First-principles data

With DFT-PBE, we obtain for HfSnS4 [Pc] an energy of formation of -0.79 eV/atom.
With DFT-r2SCAN, we obtain for MgZn2-type YbMg₂ an energy of formation of -0.12 eV/atom. Measurements on YbMg2 (P63/mmc) find a formation enthalpy of -41 kJ/mol (by high-temperature drop calorimetry).